Computed values

Task: estimate the OFR2 result for Fe3Mo2Si (#194).
Answer: ΔE_f -0.24 eV per atom

Task: estimate the r2SCAN result for Pd9Si2 (#62).
Answer: ΔE_f -0.45 eV per atom

Task: estimate the r²SCAN+U result for vanadomalayaite (VCaSiO5).
Answer: ΔE_f -3.06 eV per atom

Task: estimate the r2SCAN result for KGeP (#186).
Answer: ΔE_f -0.38 eV per atom

Q: What does HSE06 give for MnKI3 (#14)?
A: The ΔE_f is -1.21 eV per atom.

Q: What does r2SCAN give for Ta5Ba2O9 (#123)?
A: The ΔE_f is -2.83 eV per atom.

Task: estimate the r²SCAN+rVV10 result for ZrAsTe (#71).
Answer: ΔE_f -1.04 eV per atom

Task: estimate the r2SCAN result for Sn2MnHo (#55).
Answer: ΔE_f -0.48 eV per atom

Task: estimate the r2SCAN result for Ba3Nb2O7 (I4/mmm).
Answer: ΔE_f -3.07 eV per atom

Task: estimate the HSE06 result for α-V2Cu2O7.
Answer: ΔE_f -1.81 eV per atom

In the lab, ScS (Fm-3m) shows a formation enthalpy of -413 kJ/mol (powder, 298 K, mass-loss Knudsen effusion).
Q: What does r²SCAN+rVV10 give for rock-salt ScS (#225)?
A: The ΔE_f is -2.15 eV per atom.

Q: What does r²SCAN+U give for Nb3CuKO9 (#30)?
A: The ΔE_f is -2.65 eV per atom.

Q: What does r2SCAN give for SnHg2Th (#123)?
A: The ΔE_f is -0.38 eV per atom.

Task: estimate the r2SCAN result for MnNi2Te3 (#194).
Answer: ΔE_f -0.25 eV per atom

Q: What does r2SCAN give for BaTl2O2 (#166)?
A: The ΔE_f is -1.50 eV per atom.

Q: What does r2SCAN give for ZnGdGe (#194)?
A: The ΔE_f is -0.74 eV per atom.

Q: What does r²SCAN+rVV10 give for LaBiF6 (Amm2)?
A: The ΔE_f is -3.59 eV per atom.

Q: What does r²SCAN+rVV10 give for Sn2InFe3 (#191)?
A: The ΔE_f is 0.03 eV per atom.

Q: What does r2SCAN give for Ag8Ir (#139)?
A: The ΔE_f is 0.17 eV per atom.

Q: What does r²SCAN+U give for CuV4O11 (Cm)?
A: The ΔE_f is -2.09 eV per atom.

Q: What does r2SCAN give for Co19Zr5P12 (#189)?
A: The ΔE_f is -0.84 eV per atom.

Q: What does r²SCAN+U give for Co2SrO4 (#11)?
A: The ΔE_f is -1.78 eV per atom.

Q: What does r²SCAN+rVV10 give for K4CdAs2 (R-3m)?
A: The ΔE_f is -0.53 eV per atom.

Q: What does r2SCAN give for Al3Cu7Y2 (#10)?
A: The ΔE_f is -0.39 eV per atom.